Calculated properties

Crystal & Space group & Case & Theory & Remark & Result & observed \\
\hline
YHBr$_2$ & P6$_3$/mmc & - & DFT-PBE & - & V/N 25.7 Å3/atom & - \\
LiZnFeV$_2$O$_8$ & P1 & - & r²SCAN+U & - & V/N 12.3 Å3/atom & - \\
CuBS2 & P21/c & - & DFT (r2SCAN) & - & density ρ 3.90 g/cc; ΔE vs. competing phases 140 meV/atom; atomization energy per atom 4.30 eV/atom & - \\
LiCuO & F-43m & - & DFT (r2SCAN) & - & density ρ 4.95 g/cc; ΔE vs. competing phases 420 meV/atom; atomization energy per atom 3.65 eV/atom & - \\
Ba$_3$TaVO$_8$ & P-3 & gap: HSE06, wavelength: 589, thickness: 500 & r²SCAN with independent particles and HSE06's gap, where absorption reaches 1 per μm & 0.40 eV above the gap & photon energy at α = 1 × 10⁴ cm⁻¹ 5.04 eV & - \\
Mg$_2$PI & R-3m & - & r²SCAN+rVV10 & - & V/N 23.4 Å3/atom & - \\
thulium trihydroxide & Cc & - & hybrid DFT (HSE06) & 4f levels left out & calculated energy gap 6.64 eV & - \\
β-lithium aluminium oxide & - & - & DFT (r2SCAN) & - & formation energy from the elements -2.98 eV/atom & LiAlO2 (P41212): formation enthalpy -1190 kJ/mol (298 K, Kubaschewski's thermochemical tables) \\
manganese(IV) fluoride & P-1 & - & r²SCAN+U & - & density ρ 3.62 g/cc; density of states at the Fermi level 0.294 per eV per atom & - \\
HfTiN$_2$Cl$_2$ & P2/m & - & r²SCAN+rVV10 & - & V/N 15.9 Å3/atom & - \\
TiTaO$_4$ & Cmmm & - & r²SCAN+rVV10 & - & net magnetization 0.14 μB per atom & - \\
SrBiO$_2$I & Cmcm & - & r²SCANh & - & formation energy from the elements -2.01 eV/atom & - \\
Hg$_5$Al$_2$Br$_8$ & P-1 & - & r²SCAN+D4 & - & density ρ 6.05 g/cc & - \\
LaRu$_3$Zn$_2$ & P6/mmm & - & DFT (r2SCAN) & - & maximum local magnetic moment 0.98 μB; μ_0M_s 0.00 T; absolute DOS spin polarization at E$_F$ 0.0 %; ferromagnetic stabilization energy relative to the lowest competing magnetic order -5 meV per magnetic atom & - \\
Li$_7$AsF$_4$ & I4/mmm & - & DFT (r2SCAN) & - & net magnetization 0.00 μB per atom & - \\
TlY2O3Cl3 & P-3m1 & - & r²SCAN+rVV10 & - & density ρ 5.19 g/cc; ΔE vs. competing phases 5 meV/atom; atomization energy per atom 5.24 eV/atom & - \\
Fe$_2$VS$_4$ & Pc & - & r²SCAN+rVV10 & - & net magnetization 0.00 μB per atom & - \\
B4O5F2 & Pna21 & - & DFT (r2SCAN) & - & formation energy from the elements -2.62 eV/atom & - \\
Y$_2$HgTe$_4$ & Pm & - & DFT (r2SCAN) & - & V/N 36.0 Å3/atom & - \\
WRh$_6$Pt$_2$Zn & C2/m & - & DFT (r2SCAN) & - & V/N 14.2 Å3/atom & - \\
MgZrNb$_2$N$_4$ & Pnnm & - & DFT (r2SCAN) & - & formation energy from the elements -1.56 eV/atom & - \\
ScVRe & Imma & - & DFT (r2SCAN) & - & K$_0$ 153 GPa & - \\
RhPtCu2Zn4 & I4/mmm & - & DFT (r2SCAN) & - & density ρ 10.79 g/cc; atomization energy per atom 3.44 eV/atom; density of states at the Fermi level 0.314 per eV per atom & - \\
Mg$_{10}$Si$_2$Sb$_2$Te$_3$ & C2 & - & DFT-PBE & - & formation energy from the elements -0.43 eV/atom & - \\